Simulation summary

Calculations on Fe<sub>2</sub>O<sub>2</sub>(OH)Cl [Pmn2<sub>1</sub>, no. 31] with r²SCAN+U+rVV10 yield a maximum on-site magnetic moment of 3.89 μB, a saturation magnetisation μ_0M_s of 0.00 T and a magnetic energy difference ΔE = E<sub>other</sub> − E<sub>FM</sub> (lowest-energy other order) of -207.9 meV per magnetic atom. With DFT-r2SCAN, we obtain for NbFe<sub>2</sub>Co<sub>4</sub>Al [P4/mmm, no. 123] a ΔE<sub>f</sub> of -0.2 eV per atom. With DFT-HSE06, we obtain for Li<sub>2</sub>ThTeO<sub>6</sub> [P4<sub>2</sub>/m, no. 84] a computed direct band gap of 5.17 eV. Calculations on ScPtZn [P6<sub>3</sub>/mmc, no. 194] with DFT-r2SCAN yield a ΔE<sub>f</sub> of -0.9 eV per atom. Calculations on Ni<sub>2</sub>BeSi [P6<sub>3</sub>/mmc, no. 194] with DFT-r2SCAN yield a total magnetic moment per atom of 0.0 Bohr magnetons per atom. Calculations on the W<sub>2</sub>Os<sub>3</sub>Pd<sub>3</sub> (0001) surface [P-6m2, no. 187] with DFT-r2SCAN yield a surface formation energy of 1.4 J m⁻². Calculations on CsP<sub>3</sub>O<sub>8</sub> [P1, no. 1] with DFT-r2SCAN yield an atomic volume of 18 Å³ per atom. Calculations on RaSrCrTaO<sub>6</sub> [F-43m, no. 216] with DFT-r2SCAN yield a ΔE<sub>f</sub> of -3.1 eV per atom. Calculations on Heusler Co<sub>2</sub>ZnGe with DFT-r2SCAN yield a ΔE<sub>f</sub> of 0.0 eV per atom. With r²SCAN+rVV10, we obtain for FeSe [I-4m2, no. 119] a computed energy gap of 0.5 eV. With r²SCAN+rVV10, we obtain for GdWO3N [P1] a total magnetic moment per atom of 0.0 Bohr magnetons per atom. With PBE force theorem, mean field, we obtain for Cu<sub>5</sub>F<sub>14</sub> [P-1, no. 2] (transition: Curie) a MFA Curie temperature from force-theorem J<sub>ij</sub> of 402 K. With DFT-r2SCAN, we obtain for CeGd<sub>2</sub>Au<sub>2</sub> [Pbam, no. 55] an atomic volume of 27 Å³ per atom. Calculations on Rb<sub>5</sub>Au<sub>4</sub>O<sub>8</sub>F [Pmmm, no. 47] with DFT-r2SCAN yield a mass density of 7.21 g cm⁻³, a decomposition energy (negative if stable) of 28 meV per atom and a cohesive energy (E<sub>coh</sub>) of 3.36 eV per atom. With r²SCAN+rVV10, we obtain for Re<sub>3</sub>SiAs<sub>6</sub> [Fmm2, no. 42] a mass density of 10.46 g cm⁻³ and a cohesive energy (E<sub>coh</sub>) of 4.91 eV per atom. With DFT-r2SCAN, we obtain for TaWB<sub>8</sub> [P-6m2, no. 187] an atomic volume of 8 Å³ per atom. Calculations on monoclinic NaOH [P2<sub>1</sub>/m, no. 11] with DFT-r2SCAN yield a shear elastic modulus of 13 GPa and a Young's modulus E of 31.8 GPa. Calculations on orthorhombic K<sub>3</sub>SbS<sub>4</sub> with r²SCAN+rVV10 yield an atomic volume of 28 Å³ per atom. As measured, it has a volume of 29.12 Å³/atom (diffraction). With r²SCAN+U, we obtain for Sr<sub>2</sub>CoIrO<sub>6</sub> [C2/m, no. 12] an atomic volume of 13 Å³ per atom. With DFT-PBEsol, we obtain for SrZrGeO<sub>5</sub> [C2/c, no. 15] a total magnetic moment per atom of 0.0 Bohr magnetons per atom. With r²SCAN+U, we obtain for K<sub>2</sub>VIO<sub>7</sub> [P-1, no. 2] an atomic volume of 16 Å³ per atom. Calculations on CaMg3Se4 [Pm] with HSEsol yield a total magnetic moment per atom of 0.0 Bohr magnetons per atom. Calculations on Li7NiN2 [P3m1] with DFT-r2SCAN yield a mass density of 1.82 g cm⁻³, a decomposition energy (negative if stable) of 136 meV per atom, a cohesive energy (E<sub>coh</sub>) of 2.75 eV per atom and an electronic density of states at the Fermi level N(E<sub>F</sub>) of 0.06 per eV per atom. With r²SCAN+rVV10, we obtain for Ag<sub>2</sub>FeSnSe<sub>4</sub> [Pmn2<sub>1</sub>, no. 31] a maximum on-site magnetic moment of 3.31 μB, a saturation magnetisation μ_0M_s of 0.00 T and a magnetic energy difference ΔE = E<sub>other</sub> − E<sub>FM</sub> (lowest-energy other order) of -12 meV per magnetic atom. With PBEsol+DMFT at 600 K, we obtain for Cs<sub>2</sub>ZnFeO<sub>4</sub> [I-4, no. 82] (double counting: following, kelvin: 600) a share of the density of states projected onto magnetic ions at the poorer edge of that gap of 39 %. Calculations on VOF [P213] with DFT-PBE yield a ΔE<sub>f</sub> of -2.4 eV per atom. With HSEsol, we obtain for SiS<sub>2</sub> [Pnma, no. 62] a computed direct band gap of 3.09 eV, a mass density of 2.32 g cm⁻³ and a decomposition energy (negative if stable) of 62 meV per atom. Measurements on SiS2 (orthorhombic, Ibam) find a density of 2.02 g/cm³. With r²SCAN+D4, we obtain for GeSiH<sub>6</sub> [R3m, no. 160] a computed energy gap of 5.0 eV. With DFT-r2SCAN, we obtain for YbNi2H6 [C2/m] (remark: the magnetic order is undecided) a total magnetic moment per atom of 0.0 Bohr magnetons per atom. Calculations on BaNiF<sub>4</sub> [Cmc2<sub>1</sub>, no. 36] with a test of r²SCAN+U's magnetic order (no splitting calculated) yield an average altermagnetic spin splitting (HSE06) of 0.000 eV. With DFT-PBE, we obtain for CoNi [Pnma] a mass density of 8.96 g cm⁻³, a decomposition energy (negative if stable) of 7 meV per atom, a cohesive energy (E<sub>coh</sub>) of 4.90 eV per atom and an electronic density of states at the Fermi level N(E<sub>F</sub>) of 1.07 per eV per atom. Calculations on RbAgCl<sub>2</sub> [P4/nmm, no. 129] with r²SCAN+rVV10 yield a total magnetic moment per atom of 0.0 Bohr magnetons per atom.